Formula; Space group; Case; Functional; Remark; Result; experimental value
BaIn2O2; I41/amd; on the lattice of BaAu2O2; r²SCAN; -; softest optical mode frequency at q = 0 (negative if unstable) -331.4 cm-1; -
B3C4GaK4; Imm2; -; r²SCAN; -; average bond length from Ga to its 3 closest atoms 1.887 Å; -
AuCdRhY; Pmmm; -; r²SCAN; -; "DOS within ~0.2 eV of EF 0.558 states/eV per atom; mean Fermi velocity ⟨vF⟩ 5.404 10⁵ m/s; direction-averaged Drude plasma frequency 5.660 eV; mean ρ0 × λ over crystal directions 10.59 10⁻¹⁶ Ω m²"; -
germanium(IV) oxide (GeO2); Ama2; -; HSE06; -; mean atomic volume 17 Å³ per atom; GeO2 (P42/mnm): volume = 9.23 Å³/atom (diffraction)
La2NiO6V; R-3; -; PET-OMat-S (machine-learned potential); not the ground state; softest optical mode frequency at q = 0 (negative if unstable) 45.69 cm-1; -
potassium hexafluorotantalate(V) (KTaF6); Fm-3m; -; PBEsol; -; "polycrystalline shear modulus in the Voigt-Reuss-Hill approximation 5.43 GPa; Young's modulus E in the Hill approximation 14.52 GPa; structural energy difference relative to the R-3 form -0.01 meV/atom; Poisson's ratio (Voigt–Reuss–Hill average) 0.338"; -
CaCr4MnSe8; F-43m; +1% [111] uniaxial strain; HSE06; without LO-TO splitting; highest phonon wavenumber at q = 0 (without LO–TO splitting) 291 cm-1; -
Mg2ZnCdPt2O8; Imm2; -0.5% uniaxial strain along [010]; r²SCAN; -; "longest Mg bond length in the first coordination shell 2.140 Å; mean transverse normal strain 0.184 %"; -
AlAs3B3Sb; Pm; -; LDA; doubtful; me* 0.43 m_0; -
Ir4PdPt3; I4/mmm; -; HSE06; -; formation energy per atom 0.2 eV per atom; -
As4Ga3In; Amm2; -; B1WC; doubtful: it includes the strain energy of another functional's geometry; mixing energy relative to InAs and GaAs in the P42/mnm structure 17.59 meV/atom; -
SSe5Sn2W; P3m1; -; HSE06; -; calculated energy gap 0.0 eV; -
zinc-blende MgSe; F-43m; +2.25% biaxial strain in the (111) plane, other dimensions held; PBEsol+D3(BJ); -; "E_strained − E_unstrained 8.478 meV/atom; direction-averaged in-plane stress σip (positive for tension) 2.434 GPa"; -
NaAgF6; R-3; -; r²SCAN; -; formation energy per atom -1.4 eV per atom; -
Li6AsBi; P-6m2; -; PET-OMat-S (machine-learned potential); -; "polycrystalline shear modulus in the Voigt-Reuss-Hill approximation 23.85 GPa; Young's modulus E in the Hill approximation 56.02 GPa; C11 69.90 GPa; C12 18.23 GPa; C13 0.16 GPa; C33 81.56 GPa"; -
BiInO2; P63/mmc; -2.4% (11-20) biaxial strain; r²SCAN; -; "lattice constant a 3.314 Å; unit-cell edge length c 13.48 Å; density 8.994 g cm⁻³; nearest-neighbor distance averaged over all atoms 2.207 Å; minimum first-shell coordination distance d_min of In 2.165 Å; longest In bond length in the first coordination shell 2.215 Å"; -